With GGA-PBE, we obtain for Ba2O6RuTi [P4/mmm, tetragonal] (remark: doubtful) a net moment of 0.07 μB/atom. Calculations on AlCoCuTi [P4mm, tetragonal] ((001)-plane biaxial strain: +1.6%, cell clamped out of plane) with GGA-PBEsol yield a density of states within about 0.2 eV of the Fermi level of 0.744 states/eV per atom, a mean Fermi velocity of 2.900 10⁵ m/s, an energy relative to the unstrained cell of 5.609 meV/atom and a mean in-plane stress, positive in tension of 5.172 GPa. Calculations on Ca8Fe3Rh2 [Pm-3m, cubic] with GGA-PBE yield a volume of 27.1 Å³/atom. With SevenNet-l3i5+D3(BJ) (machine-learned potential), we obtain for AlB6N7 [Fmm2, orthorhombic] (remark: without LO-TO splitting) a top optical phonon of 1376 cm-1. Calculations on Cd3MgSe6Sn2 [P4mm, tetragonal] with optB88-vdW (remark: doubtful: the average over energy may be far from the value at the Fermi level itself, and can even change the other way) yield a density of states within about 0.4 eV of the Fermi level of 0.211 states/eV per atom. Calculations on Sn2GePb5 [P3m1] (+0.75% uniaxial strain along [0001]) with GGA-PBEsol yield a volume of 37.2 Å³/atom. Calculations on a sheet of PtS2 with PET-OMAD-S+D3(BJ) (machine-learned potential) yield a mean in-plane Young's modulus of the sheet of 64.03 N/m. With HSE06@PBE, we obtain for ordered ZnS0.875Se0.125 [P3m1, trigonal] a theoretical smallest direct gap of 2.508 eV. With revPBE, we obtain for moissanite-6H (silicon carbide) (initial space group P63mc) a bulk modulus of 211 GPa. When SiC (P63mc) is measured, the bulk modulus is 215 GPa (6H, single crystal). With rigid-ion Morse (force field), we obtain for Ba4CaO15Sn5 [P4/mmm, tetragonal] (remark: without LO-TO splitting) a top optical phonon of 806 cm-1. With GGA-PBEsol, we obtain for C4PdPtRb4 [P-3m1, trigonal] (biaxially strained by -3% in the (0001) plane) an energy relative to the unstrained cell of 8.973 meV/atom and a mean in-plane stress, positive in tension of -1.939 GPa. With GGA-PBE, we obtain for ordered W0.125Mo0.875 [P2/m, monoclinic] (biaxially strained by -0.8% in the (100) plane) a longest distance from Mo to its first shell of neighbours of 2.764 Å and a strain normal to the (100) plane of 0.820 %. Calculations on HfO6Sc2Sr [R32, rhombohedral] with GGA-PBE yield an energy of formation of -3.23 eV/atom. Calculations on HfPtS2Te2 [Pm] (+2% biaxial strain in the (001) plane) with rev-vdW-DF2 yield a lattice constant a of 6.313 Å, a lattice constant b of 3.836 Å, a lattice constant c of 6.064 Å, a density of 7.837 g/cm³, a mean distance to the nearest neighbour of 2.560 Å and a shortest distance from S to its first shell of neighbours of 2.493 Å. Calculations on B1 indium antimonide with r2SCAN+SOC yield a theoretical band gap of 0.00 eV. Measurements on InSb (F-43m) find a band gap of 0.16 eV. Calculations on S3Se4TeW4 [P3m1, trigonal] (P = 0.5 GPa) with GFN1-xTB (tight binding) yield a volume of 18.0 Å³/atom. With LAK, we obtain for IrMn [P4/mmm, tetragonal] (uniaxial [110] strain of +3%, laterally clamped) a density of states within about 0.2 eV of the Fermi level of 0.728 states/eV per atom, a mean Fermi velocity of 5.235 10⁵ m/s and a spin polarisation near the Fermi level of 29.37 %. Calculations on ordered In0.5Al0.5N [R-3m, rhombohedral] with HSE06@PBE yield a theoretical smallest direct gap of 3.533 eV. Experiment gives In0.5Al0.5N (alloy, wurtzite, P63mc) an optical gap of 2.56 eV (film, sputtered on sapphire, degenerate n-type 10^20-10^21 cm-3, Burstein-Moss shifted). Calculations on AlGa5N6 [R3, rhombohedral] with r²SCAN yield a volume of 11.3 Å³/atom. With GGA-PBEsol, we obtain for ordered Ge1.5Si1.5N4 [R3, rhombohedral] a mean electron mass of 0.36 m_e. Calculations on CuIn2 [P-3m1, trigonal] (P = 4 GPa) with PBE+D3(BJ) yield a density of states within about 0.2 eV of the Fermi level of 0.313 states/eV per atom and a mean Fermi velocity of 11.22 10⁵ m/s. Calculations on S5TaV [I4mm, tetragonal] with PET-MAD-S 1.6 (machine-learned potential) yield a volume of 31.6 Å³/atom. With GGA-PBE, we obtain for Fe3MnPd2Pt2 [P4mm, tetragonal] a density of states within about 0.2 eV of the Fermi level of 0.686 states/eV per atom, a spin polarisation near the Fermi level of -50.00 % and a largest spin moment on one atom of 3.707 μB. With HSE03, we obtain for cubic lanthanum aluminate [Pm-3m, cubic] (biaxially strained by +2% in the (111) plane) a theoretical smallest direct gap of 4.559 eV. In the lab, unstrained LaAlO3 (R-3c) shows a band gap of 5.6 eV (single crystal, optical measurement). Calculations on Se4TaW [P-6m2, hexagonal] with rev-vdW-DF2 yield an energy of formation of -0.67 eV/atom. With GGA-PBEsol, we obtain for wurtzite aluminum phosphide (using the GaP cell parameters) a lowest optical phonon at the zone centre (negative if imaginary) of 95.94 cm⁻¹ and a mean electronic relative permittivity of 8.410. Experiment gives unstrained AlP (F-43m) an electronic permittivity of 7.56. With rev-vdW-DF2, we obtain for rock-salt germanium telluride a volume of 26.8 Å³/atom. Measurements on it find a volume of 26.81 Å³/atom (diffraction). With r²SCAN, we obtain for ordered Sc0.5In0.5N [P4/mmm, tetragonal] a volume of 12.1 Å³/atom. Calculations on LaBiAl2O6 [R32] (+0.75% biaxial strain in the (0001) plane) with CHGNet 0.3.0+D3(BJ) (machine-learned potential) yield a volume of 11.0 Å³/atom. Calculations on AsCdHgI [R3m, rhombohedral] (biaxially strained by +0.75% in the (11-20) plane) with GGA-PBEsol yield an energy relative to the unstrained cell of 0.404 meV/atom and a mean in-plane stress, positive in tension of 0.291 GPa. With PET-OMat-S (machine-learned potential), we obtain for ordered In0.5Ga0.5Sb [P3m1, trigonal] (uniaxially strained by +1% along [11-20]) (remark: without LO-TO splitting) a top optical phonon of 189 cm-1. With SevenNet-0 (machine-learned potential), we obtain for zinc silicon nitride (ZnSiN2) [R3m, rhombohedral] a volume of 10.8 Å³/atom.